DFT results

Formula & Space group & System & Functional & Remark & Result & experiment \\
\hline
V2Sb2Fe2O9 & P2_1/c, monoclinic & - & PBE+U & - & formation enthalpy -1.96 eV atom⁻¹ & - \\
Na13AgNi2O9 & P3 & - & r2SCAN & - & largest local spin magnetic moment μ_spin 1.640 μB & - \\
GeSb2S4 & R-3m & - & r²SCAN+rVV10 & - & density of states N(E) averaged over approximately EF ± 0.2 eV 0.364 states/eV per atom; relative energy vs. the R3m polymorph 139.2 meV atom⁻¹ & - \\
Ca2Cu & Pnma, orthorhombic & under uniaxial strain of +3.6% in the [100] direction, other dimensions fixed & PBEsol & doubtful & applied uniaxial stress (σ > 0 for tension) 1.268 GPa & - \\
HfVCN & R3m, rhombohedral & - & PBEsol & - & volume 10.2 Å^3/atom & - \\
BN & P-6m2, hexagonal & (0001) biaxial strain, ε = +1.5% & LDA & - & strain energy 13.17 meV atom⁻¹; average in-plane stress (σxx + σyy)/2 (tensile > 0) 16.17 GPa & - \\
La2Ti2O7 & Fd-3m, cubic & lattice fixed to that of La2Zr2O7 & PBEsol & - & average nearest-neighbour interatomic distance 2.122 Å; average of the 6 shortest interatomic distances from the Ti site 2.047 Å & - \\
AuTe2I & Pmma, orthorhombic & - & r2SCAN & - & volume 31.9 Å^3/atom & volume = 30.24 Å³/atom (diffraction) \\
ZrGeSi2O8 & P3, trigonal & at 2 GPa & PBEsol & - & calculated band gap 4.74 eV & - \\
ScAgO3 & Pm-3m, cubic & - & PBEsol & without LO-TO splitting & highest-frequency Γ mode without LO–TO splitting 805 cm⁻¹ & - \\
NaSn2AsBr2 & P-6m2, hexagonal & - & PBEsol & - & D_calc 4.974 g/cm^3; average nearest-neighbour interatomic distance 2.933 Å; a 4.046 Å; c-axis lattice parameter 11.66 Å; average of the 6 shortest interatomic distances from the Na site 2.972 Å & - \\
Sr2BN2I & R-3m & - & PBEsol & - & electron effective mass m* 0.37 mₑ & - \\
CoCuAl & F-43m & - & PBEsol & - & volume 13.6 Å^3/atom & - \\
CaY2CrO6 & R-3, rhombohedral & - & revPBE & - & formation enthalpy -2.82 eV atom⁻¹ & - \\
GaAlO3 & R3m, rhombohedral & (11-20) biaxial strain, ε = -0.8% & PBE & - & electron effective mass m* 0.29 mₑ & - \\
ordered Mg0.2Zn0.8O & R3m, rhombohedral & - & HSE06 & - & calculated band gap 2.71 eV & Mg0.2Zn0.8O (alloy, wurtzite, P63mc): optical gap = 3.75 eV (film, 300 K, nominal composition, Mg fraction 0.1725 by EDX, Tauc plot of absorption) \\
CoAg & Pm-3m, cubic & - & EAM (force field) & without LO-TO splitting & highest-frequency Γ mode without LO–TO splitting 211 cm⁻¹ & - \\
Rb2MnSe2 & Ibam, orthorhombic & - & AM05 & - & net magnetization 1.00 Bohr magnetons per atom & - \\
Sr2PtSeO6 & C2/m, monoclinic & - & SevenNet-l3i5 (machine-learned potential) & - & frequency of the lowest Γ-point optical mode (negative values denote imaginary frequencies) 76.77 cm⁻¹ & - \\
NaFe2O3 & P-3m1, trigonal & uniaxially strained by +0.75% along [1-100] & PBE & not the ground state & largest local spin magnetic moment μ_spin 3.640 μB; strain energy 0.309 meV atom⁻¹; applied uniaxial stress (σ > 0 for tension) 1.266 GPa & - \\
TiCuSn & P6_3mc, hexagonal & +3% shear deformation between [1-100] and [11-20] & PBE & - & calculated band gap 0.00 eV & - \\
ordered In0.75Al0.25Sb0.75As0.25 & Pmmm, orthorhombic & - & PBE & - & formation enthalpy 0.01 eV atom⁻¹ & - \\
NbNiSi & F-43m, cubic & - & PBE & - & density of states N(E) averaged over approximately EF ± 0.2 eV 0.921 states/eV per atom; average Fermi velocity 3.160 10⁵ m/s & - \\
EuHfP2 & R-3m, rhombohedral & at 1.5 GPa & LDA+U & doubtful & density of states N(E) averaged over approximately EF ± 0.2 eV 0.226 states/eV per atom; spin polarization near the Fermi level 32.54 % & - \\